Na6CoSi2O8 (P-1) was studied in PBE+U, where its largest on-site spin moment equals 2.660 Bohr magnetons.
Within PET-OMat-S (machine-learned potential), NbZrCN (P4/mmm) (biaxially strained by +1.2% in the (001) plane) is found to have a minimum optical phonon frequency ω_min at the Γ point (imaginary modes negative) of 192.6 cm^-1.
lithium tin carbide (Li₂Sn₂C₃) (R3m) (biaxially strained by -0.8% in the (0001) plane) was studied in PBEsol, where its lattice strain Δd/d_0 of the (0001) planes equals 0.409 %.
barium hafnium tin oxide (Ba₃HfSn₂O₉) (Cmmm) was studied in r2SCAN, where its average electron effective mass equals 0.31 mₑ.
PbCsBr₂Cl (P4/mmm) (biaxially strained by +0.8% in the (100) plane) was studied in r2SCAN, where its theoretical band gap equals 2.13 eV. Experiment gives unstrained PbCsBr2Cl (alloy, Pnma) a band gap of 2.59 eV.
Within PBEsol, PdPt₃Ge₂Si₂ (Pm) (uniaxial strain ε = -1.6% along [100]) is found to have a mean atomic volume of 15.4 A^3/atom.
Within r2SCAN, Si5GeN8 (Cc) (+2.25% shear strain between [001] and [010]) is found to have a theoretical band gap of 4.68 eV.
Mn₃K₂Ge₅O₁₄ (P1̄) was studied in PBE+U, where its formation energy equals -2.11 eV atom⁻¹.
Within r2SCAN, CoPt3Ge4 (Pm) (+1.5% biaxial strain in the (001) plane) (remark: doubtful: the average over energy may be far from the value at the Fermi level itself, and can even change the other way) is found to have a N(E) within ~0.2 eV of E_F of 0.322 states/eV per atom.
Within PBE, a 2D form of GaBi₂SbTe₆ (lattice fixed to that of Bi₂InSbTe₆) is found to have an ionization energy of 5.04 eV.
Within PET-OMAD-S (machine-learned potential), Si₅C₄Ge (Cm) (biaxially strained by +1.6% in the (001) plane) is found to have a mean atomic volume of 12.2 A^3/atom.
PbTi2SnO6 (Fm-3m) was studied in PBEsol (remark: doubtful), where its average electron effective mass equals 0.65 mₑ.